DFT results

Compound, Symmetry, System, experimental value, Theory, Remark, Computed energy gap [eV]
trigonal Zn3S2Se, P3m1, +1% biaxial strain in the (0001) plane, -, WC, -, 1.68
trigonal Al5InSb6, P31m, +1% biaxial strain in the (0001) plane, -, GLLB-SC, -, 1.53
cubic Ca2ZrRuO6, Fm-3m, -, -, SCAN, -, 0.00
rhombohedral Na2BiSbO6, R3, +1% biaxial strain in the (0001) plane, -, GW (G0W0@PBE), -, 3.06
hexagonal YAlO3, P63/mmc, -0.8% uniaxial strain along [1-100], -, PBEsol, -, 3.63
InScO3, P63/mmc, -, -, LDA, -, 2.28
Ru3CoAl6, P3m1, -0.5% uniaxial strain along [1-100], -, PBE, -, 0.00
ZrSeTe, R3m, on the lattice of MoSeTe, -, HSE06, -, 0.00
orthorhombic ScPb2BiO6, Amm2, on the lattice of ScPb2TaO6, -, HSE06, -, 0.97
monoclinic Ag5CuSn2, P21/m, +1.2% uniaxial strain along [001], -, PBEsol, -, 0.00
hexagonal LuH3O3, P63, -, -, PBE, -, 4.27
LiGaSe2, Ima2, -, "LiGaSe2 (Pna21): band gap 3.13 eV (295 K, optical transmittance)", HSE06, -, 1.26
monoclinic Zn2As2O7 (zinc pyroarsenate), C2/m, -, -, HSE06@PBE, -, 3.68
LiMn2S4, Fd-3m, -2.25% uniaxial strain along [110], -, PBE, -, 0.00
tetragonal InBP2, P-4m2, +3% biaxial strain in the (001) plane, -, r2SCAN+D4, doubtful: the gap is so narrow that the bands may be crossed or inverted, 0.04
tetragonal Ta3VSe10, P-4, -, -, mBJ, -, 0.32